Simulation summary

Experiment gives Al0.2Ga0.8As (alloy, F-43m) a band gap of 1.76 eV (film, low temperature, -400 mV bias, photocurrent onset). We ran GGA-PBE on the point defect V<sub>As</sub><sup>0</sup> (site 3 of 5) in AlAs<sub>5</sub>Ga<sub>4</sub> (Cm) (30-atom cell) and found that its theoretical largest gap near E<sub>F</sub> is 0.426 eV and its theoretical electronic gap between occupied and empty levels is 0.000 eV.

We ran PBE0@PBE on Ge<sub>3</sub>N<sub>8</sub>Si<sub>3</sub> (Pm) and found that its theoretical largest gap near E<sub>F</sub> is 5.601 eV and its theoretical electronic gap between occupied and empty levels is 5.601 eV.

As measured, AlN (F-43m) has a band gap of 5.34 eV (zincblende). When zinc-blende AlN is calculated with GGA-PBE, the theoretical largest gap near E<sub>F</sub> is 3.309 eV and the theoretical electronic gap between occupied and empty levels is 3.309 eV.

We ran r2SCAN meta-GGA on Ge<sub>4</sub>Si<sub>3</sub>Sn (I2<sub>1</sub>2<sub>1</sub>2<sub>1</sub>) and found that its theoretical largest gap near E<sub>F</sub> is 0.563 eV and its theoretical electronic gap between occupied and empty levels is 0.563 eV.

When the point defect Se<sub>S</sub><sup>0</sup> (site 3 of 3) in Pb<sub>6</sub>S<sub>5</sub>Se (P2/m) (24-atom cell) is calculated with optB86b-vdW, the theoretical largest gap near E<sub>F</sub> is 0.363 eV and the theoretical electronic gap between occupied and empty levels is 0.363 eV.

When a neutral Al-on-In antisite (site 3 of 3) in In5AlP6 (P-4m2) (24-atom cell) is calculated with GGA-PBE, the theoretical largest gap near E<sub>F</sub> is 0.846 eV and the theoretical electronic gap between occupied and empty levels is 0.846 eV.

We ran HSE06@PBE on the point defect P<sub>Br</sub><sup>0</sup> in a sheet of BrGe<sub>2</sub>P (under +2% of biaxial strain in its plane, 32-atom cell) and found that its theoretical largest gap near E<sub>F</sub> is 1.033 eV and its theoretical electronic gap between occupied and empty levels is 1.033 eV.

When Cd<sub>5</sub>HgTe<sub>6</sub> (P3m1) is calculated with HSE06@PBE, the theoretical largest gap near E<sub>F</sub> is 1.128 eV and the theoretical electronic gap between occupied and empty levels is 1.128 eV.

We ran RPBE on a neutral N vacancy (site 2 of 8) in GeSi2N4 (Pm) (28-atom cell) (remark: doubtful: the moment doesn't fit the electron count, so bands are partly filled on this k-mesh) and found that its theoretical largest gap near E<sub>F</sub> is 1.032 eV and its theoretical electronic gap between occupied and empty levels is 0.000 eV.

Measurements on undoped PtSbY (F-43m) find a band gap of 0.16 eV (high-temperature resistivity). We ran HSE06 hybrid DFT on vanadium replacing Y in half-Heusler PtSbY (25% V) (remark: doubtful: the step to a band edge, which was taken from another method's bands, may not hold here) and found that its theoretical largest gap near E<sub>F</sub> is 0.501 eV and its theoretical electronic gap between occupied and empty levels is 0.501 eV.

In experiments on undoped GaF3 (R-3c), the band gap is 9.8 eV. When a neutral F interstitial in GaF3 (R-3c) (32-atom cell) is calculated with GGA-PBE, the theoretical largest gap near E<sub>F</sub> is 2.076 eV and the theoretical electronic gap between occupied and empty levels is 1.788 eV.

Experiment gives undoped ClTl (Pm-3m) a band gap of 3.22 eV (indirect). We ran GGA-PBEsol on the point defect S<sub>Cl</sub> in ClTl (Fm-3m) (1 in 16) and found that its theoretical largest gap near E<sub>F</sub> is 1.934 eV and its theoretical electronic gap between occupied and empty levels is 0.000 eV.

When InO<sub>3</sub>Sc (R3c) is calculated with LAK, the theoretical largest gap near E<sub>F</sub> is 3.739 eV and the theoretical electronic gap between occupied and empty levels is 3.739 eV.

In experiments on InLiSe2 (Pna21), the band gap is 2.86 eV. When chalcopyrite InLiSe<sub>2</sub> (I-42d) is calculated with HSE06@PBE, the theoretical largest gap near E<sub>F</sub> is 2.483 eV and the theoretical electronic gap between occupied and empty levels is 2.483 eV.

In experiments on undoped AlAs (zincblende, F-43m), the band gap is 2.15 eV (300 K, indirect, excitonic gap, photoluminescence). When a neutral As-on-Al antisite in zinc-blende AlAs (F-43m) (54-atom cell) is calculated with GGA-PBEsol, the theoretical largest gap near E<sub>F</sub> is 0.251 eV and the theoretical electronic gap between occupied and empty levels is 0.251 eV.

Measurements on undoped CSi (4H, P63mc) find a band gap of 3.26 eV (below 5 K). When the point defect B<sub>C</sub> in CSi (I-4m2) (under +0.5% of biaxial strain in the (001) plane, 12.5% B) is calculated with PBE+D3(BJ), the theoretical largest gap near E<sub>F</sub> is 0.657 eV and the theoretical electronic gap between occupied and empty levels is 0.000 eV.

We ran vdW-DF-cx on the point defect V<sub>Si</sub><sup>0</sup> (site 1 of 2) in N<sub>8</sub>Si<sub>5</sub>Zr (I-4) (28-atom cell) and found that its theoretical largest gap near E<sub>F</sub> is 0.899 eV and its theoretical electronic gap between occupied and empty levels is 0.421 eV.

In the lab, Al2MnO4 (Fd-3m) shows an ordered moment of 3.7 μB (spinel, for Mn, neutron diffraction). We ran r2SCAN0 on Al<sub>2</sub>MnO<sub>4</sub> spinel and found that its theoretical largest gap near E<sub>F</sub> is 5.896 eV, its theoretical electronic gap between occupied and empty levels is 5.896 eV and its largest on-site spin moment is 4.050 Bohr magnetons.

We ran GGA-PBEsol on the point defect V<sub>Te</sub><sup>0</sup> (next to 3 Hg and 1 Zn) in CdHgTe<sub>3</sub>Zn (P3m1) (24-atom cell) and found that its theoretical largest gap near E<sub>F</sub> is 0.722 eV and its theoretical electronic gap between occupied and empty levels is 0.722 eV.

When a neutral Al vacancy in B2AlAsSb2 (P3m1) (24-atom cell) is calculated with r2SCAN meta-GGA, the theoretical largest gap near E<sub>F</sub> is 0.533 eV and the theoretical electronic gap between occupied and empty levels is 0.000 eV.

When Hg substituting for In in Sc3InGa2N6 (Cm) (1 in 4) is calculated with r2SCAN meta-GGA, the theoretical largest gap near E<sub>F</sub> is 1.682 eV and the theoretical electronic gap between occupied and empty levels is 0.000 eV.

Experimentally, Mn2O7V2 (C2/m) has a band gap of 1.75 eV (beta, monoclinic thortveitite-like, powder, UV-vis diffuse reflectance). Experimentally, Mn2O7V2 (alpha, triclinic, P-1) has an ordered moment of 5.19 μB (single crystal, for Mn, 4 K, single-crystal neutron diffraction refinement). We ran HSE06 hybrid DFT on Mn<sub>2</sub>O<sub>7</sub>V<sub>2</sub> (C2/m) and found that its theoretical largest gap near E<sub>F</sub> is 0.956 eV, its theoretical electronic gap between occupied and empty levels is 0.956 eV and its largest on-site spin moment is 3.971 Bohr magnetons.

We ran r2SCAN+D3(BJ) on As substituting for S (site 2 of 3) in Ga4SeS3 (P3m1) (1 in 12) (remark: doubtful: the moment doesn't fit the electron count, so bands are partly filled on this k-mesh) and found that its theoretical largest gap near E<sub>F</sub> is 1.087 eV and its theoretical electronic gap between occupied and empty levels is 0.000 eV.

We ran HSEsol on the point defect V<sub>Pb</sub><sup>0</sup> (3-fold site) in O<sub>9</sub>Pb<sub>3</sub>SnTi<sub>2</sub> (P1) (45-atom cell) and found that its theoretical largest gap near E<sub>F</sub> is 2.299 eV and its theoretical electronic gap between occupied and empty levels is 1.407 eV.

We ran HSE06 hybrid DFT on the point defect Ge<sub>Se</sub><sup>0</sup> in Ge<sub>4</sub>S<sub>2</sub>SeTe (Pm) (32-atom cell) and found that its theoretical largest gap near E<sub>F</sub> is 0.446 eV and its theoretical electronic gap between occupied and empty levels is 0.259 eV.

We ran optB88-vdW on the point defect Hf<sub>Y</sub> (site 3 of 3) in InN<sub>6</sub>Sc<sub>2</sub>Y<sub>3</sub> (P3m1) (1 in 9) and found that its theoretical largest gap near E<sub>F</sub> is 0.480 eV and its theoretical electronic gap between occupied and empty levels is 0.000 eV.

We ran SCAN on Al<sub>3</sub>Ga<sub>2</sub>P<sub>5</sub> (Imm2) and found that its theoretical largest gap near E<sub>F</sub> is 1.911 eV and its theoretical electronic gap between occupied and empty levels is 1.911 eV.

As measured, undoped O2Ti (phase not stated) has a band gap of 3.03 eV (0 K, direct). We ran GGA-PBE on the point defect O<sub>i</sub><sup>0</sup> in O<sub>2</sub>Ti (Pnma) (24-atom cell) and found that its theoretical largest gap near E<sub>F</sub> is 2.313 eV and its theoretical electronic gap between occupied and empty levels is 2.313 eV.

When Sb substituting for Pb (site 4 of 4) in Pb8S7Se (P2/m) (6.25% Sb) is calculated with DFT-LDA, the theoretical largest gap near E<sub>F</sub> is 0.400 eV and the theoretical electronic gap between occupied and empty levels is 0.000 eV.

In experiments on ZrNCl (R-3m), the band gap is 2.5 eV. We ran HSE06@PBE on ZrNCl (R-3m) and found that its theoretical largest gap near E<sub>F</sub> is 3.008 eV and its theoretical electronic gap between occupied and empty levels is 3.008 eV.

We ran r2SCAN meta-GGA on the point defect La<sub>Sr</sub><sup>0</sup> in LaO<sub>6</sub>RuSr<sub>2</sub> (R-3) (30-atom cell) (remark: not the ground state) and found that its theoretical largest gap near E<sub>F</sub> is 1.483 eV and its theoretical electronic gap between occupied and empty levels is 0.000 eV.

We ran GFN1-xTB (tight binding) on Mo<sub>3</sub>S<sub>5</sub>Se<sub>3</sub>W (Pm) (remark: doubtful: it relaxed to a cell whose proportions differ from the given one's by over 8%) and found that its theoretical largest gap near E<sub>F</sub> is 0.973 eV and its theoretical electronic gap between occupied and empty levels is 0.973 eV.